Simulation summary

According to PET-OMAD-S+D3(BJ) (machine-learned potential), Bi2Sb2S3TeSe2 [Cm] has a Hill-averaged shear modulus GH of 14.72 GPa, a modulus of elasticity (Hill average) of 39.51 GPa, an ω_max(Γ) of the simulation cell of 289.2 1/cm, a mixing enthalpy with respect to Cm Bi₂Sb₂S₃Te₃ and Cm Bi₂Sb₂S₃Se₃ of 5.206 meV atom⁻¹ and a polycrystalline Poisson's ratio ν (Hill average) of 0.342.

At the RPBE level, the (010) facet of ordered PtGe₀.₅Si₀.₅ [P2₁/m] (7.4-Å-thick slab) shows a density of electronic states g(E) within roughly 0.2 eV on either side of the Fermi level of 0.384 states/eV per atom.

According to LDA, the (110) facet of chalcopyrite copper indium selenide [I4̄2d] (8.3-Å-thick slab) has an IP of 5.30 eV. In the lab, CuInSe2 (I-42d) shows an ionisation energy of 5.65 eV (single crystal, (011) face, photoelectron spectroscopy).

At the HSE06 level, the (110) facet of Pb₂SnSe₂Te [I4/mmm] (12.2-Å-thick slab) (remark: doubtful: the step to a band edge, which was taken from another method's bands, may not hold here) shows a calculated energy gap of 0.56 eV.

At the LDA level, ordered Rb₀.₅K₀.₅Re₂As₂ [C2/m] shows a unit-cell edge length a of 15.10 Å, a lattice constant b of 3.952 Å, a cell length c of 7.296 Å, a density of 9.123 g/cm^3, an avg. NN distance rNN of 2.654 Å and a β angle of the conventional unit cell of 102.1 deg.

At the optB88-vdW level, ZrSn3Se8 [P-3m1] (remark: doubtful) shows a Hill-averaged shear modulus GH of 15.38 GPa, a modulus of elasticity (Hill average) of 39.85 GPa, an elastic tensor component C11 of 86.29 GPa, an elastic tensor component C12 of 29.50 GPa, an elastic tensor component C13 of 18.11 GPa and an elastic tensor component C33 of 30.84 GPa.

According to PBE, an In substitutional on Si (In_Si) in ordered Sn₀.₅Si₀.₅C [R3m] (1/7 substitution) has a substitution energy E_sub of 2.25 eV.

At the PET-MAD-S 1.6 (machine-learned potential) level, a neutral Hf-on-Zr antisite (Hf_Zr) in HfZrCN [R3̄m] (32-atom supercell, elemental reference states) shows a defect formation enthalpy ΔHf of -0.03 eV.

According to PBE, ordered AlP₀.₇₅As₀.₂₅ [R3m] has a unit-cell edge length a of 3.932 Å, a cell length c of 38.53 Å, a density of 2.663 g/cm^3, an avg. NN distance rNN of 2.393 Å and a closest atom–atom distance of 2.383 Å.

At the PBEsol level, Ge2Si3 [Cm] shows a unit-cell edge length a of 6.772 Å, a lattice constant b of 19.56 Å and a cell length c of 3.911 Å.

According to PET-OMat-S (machine-learned potential), the neutral Li interstitial (Liᵢ) in GaAlNAs [P3m1] (32-atom supercell, elemental reference states) has a defect formation enthalpy ΔHf of -0.24 eV.

At the PBEsol level, a neutral vacant Ga site (Va_Ga) in ordered In₀.₅Ga₀.₂₅Al₀.₂₅N [Pm] (32-atom host supercell) shows a net spin magnetisation per cell of 3 μ_B and a largest atomic spin magnetic moment of 0.718 μ_B.

According to PBE, the (112̄0) facet of ordered Ga₀.₂₅In₀.₇₅As [R3m] (10.8-Å-thick slab) has an avg. NN distance rNN of 2.591 Å, a film thickness measured between the outermost atomic centers of 9.308 Å and a closest atom–atom distance of 2.454 Å.

According to r2SCAN, the (0001) facet of hexagonal close-packed titanium (11.5-Å-thick slab) has a density of electronic states g(E) within roughly 0.2 eV on either side of the Fermi level of 1.371 states/eV per atom.

According to PBE, the (001) surface of SnF2 [P41212] (15.0 Å film) has a calculated minimum direct band gap of 3.431 eV.

According to PBE+D3(BJ), the (112̄0) facet of ZnSiCS [R3m] (6.6-Å-thick slab) (remark: doubtful: it includes the strain energy of another functional's geometry) has a surface energy of 1.16 J/m2.

At the PBE+D3(BJ) level, a Si substitutional on I (Si_I) (site 4 of 4) in triclinic potassium iodate (12.5% Si doping) (remark: doubtful) shows a net spin magnetisation per cell of 0.000 μ_B and a largest atomic spin magnetic moment of 0.000 μ_B.

At the MS2 level, Bi substituting for Sn (site 2 of 2) in Ag3Au3Sn2 [P-6m2] (1 in 6) shows a density of electronic states g(E) within roughly 0.4 eV on either side of the Fermi level of 0.280 states/eV per atom.

At the PBE+D3 level, the (112̄0) facet of ordered Mg₀.₂Hg₀.₂Zn₀.₆S [R3m] (3.9-Å-thick slab) shows a calculated minimum direct band gap of 2.842 eV.

According to PBE+D3(BJ), a Cl substitutional on S (Cl_S) (next to 3 Ta) in TaWS₄ [P6̄m2] (6.25% Cl doping) has a density of electronic states g(E) within roughly 0.4 eV on either side of the Fermi level of 0.250 states/eV per atom.

At the PBEsol level, the (010) facet of HfMo [Cmmm] (14.7-Å-thick slab) (remark: doubtful: it includes the strain energy of another functional's geometry) shows a surface energy of 1.81 J/m2.

At the LAK level, the (010) facet of ordered Sn₀.₅Ge₀.₅Te [Cm] (8.6-Å-thick slab) (remark: doubtful: it includes the strain energy of another functional's geometry) shows a surface energy of 0.07 J/m2.

At the LDA level, a two-dimensional (2D) nanosheet of LiAgReI₆ [R3] (1-layer slab) shows a largest atomic spin magnetic moment of 1.984 μ_B.

At the PET-OMAD-S (machine-learned potential) level, cadmium(II) sulfide [P6₃/mmc] shows a V/N of 20.0 A^3/atom. In the lab, CdS (F-43m) shows a volume of 24.81 Å³/atom (diffraction).